| Crystal | Symmetry | Case | experiment | Functional | Remark | Result |
|---|---|---|---|---|---|---|
| LuNiSiN | P4/nmm, no. 129 | - | - | MS-PBEl | - | computed E_gap 0.0 eV |
| Y2Lu2O | P4/mmm, no. 123 | - | - | GGA-PBEsol | - | (ρλ)_c 12.86 10⁻¹⁶ Ω m² |
| In3GaAl2N6 | P3m1, no. 156 | - | - | PET-OMAD-S (machine-learned potential) | - | C44 57.75 GPa; Voigt-Reuss-Hill Poisson ratio ν_VRH 0.305; H_V (empirical estimate) 10.57 GPa; v_L (polycrystal) 6.533 km s⁻¹; polycrystalline shear wave velocity 3.462 km s⁻¹; elastic-constant Debye temperature T_D 488.8 K |
| RbKCa2P2 | P4mm, no. 99 | - | - | PET-OMat-S (machine-learned potential) | - | ΔH_f -0.8 eV atom⁻¹ |
| TaNbW8Mo2 | P-1, no. 2 | - | - | SevenNet-l3i5 (machine-learned potential) | - | ΔH_f -0.1 eV atom⁻¹ |
| ordered SnCl1.5Br0.5 | Cmcm, no. 63 | - | - | rVV10 | - | ΔH_f -1.1 eV atom⁻¹ |
| cubic antiperovskite Sr3SnO | - | - | - | optPBE-vdW | - | V/N 28 Å³ per atom |
| SrCu2Ga | C2/m | - | SrCu2Ga (R-3m): volume = 20.96 Å³/atom (diffraction) | MACE-MPA-0 (machine-learned potential) | - | V/N 22 Å³ per atom |
| YTeBr | P4/nmm | - | - | vdW-DF-cx | - | computed E_gap 0.6 eV |
| ZnPd5As | P4/mmm, no. 123 | - | - | GGA-PBEsol | without LO-TO splitting | highest Γ-point phonon frequency 250 cm⁻¹ |
| TlIn4Cl2Br3 | C2/m | - | - | GGA-PBEsol | - | ΔH_f -0.8 eV atom⁻¹ |
| FeGa2Te4 | P-42m, no. 111 | -3.6% uniaxial strain along [001] | - | r2SCAN meta-GGA | not the ground state | lowest zone-center optical phonon frequency (negative if imaginary) 55.94 cm⁻¹ |
| ZnAl2B6 | P6/mmm, no. 191 | on the lattice of MgAl2B6 | - | GGA-PBEsol | - | basal-plane ρ_e-ph at 300 K 4.719 μΩ·cm; phonon resistivity ρ_ph parallel to c at T = 300 K 2.748 μΩ·cm; electron-phonon coupling constant λ 0.298; 300 K electron mean free path 34.94 nm |
| AgAlTe2 | P-4m2 | - | - | r2SCAN meta-GGA | - | D_calc 5.280 g/cm3; mean nearest-neighbour distance 2.685 Å; unit-cell parameter a 4.323 Å; c-axis lattice parameter 6.564 Å; average distance from the Al site to its 4 nearest neighbors 2.654 Å |
| C54 TiGe2 | - | +0.5% biaxial strain in the (001) plane | unstrained TiGe2 (Fddd): volume = 15.97 Å³/atom (diffraction) | HSE06 hybrid DFT | - | V/N 16 Å³ per atom |
| rock salt BiSe | - | - | - | HSE06 hybrid DFT | - | electronic DOS in a window of about ±0.2 eV centered on the Fermi energy 0.670 states/eV per atom; mean carrier speed at the Fermi energy 10.65 10⁵ m/s |